Simulation summary

According to DFT (r2SCAN), zinc-blende BP (F-43m) (+1.5% biaxial strain in the (110) plane) has a mean atomic volume of 12 Å³/atom. Measurements on unstrained BP (F-43m) find a volume of 11.68 Å³/atom (diffraction).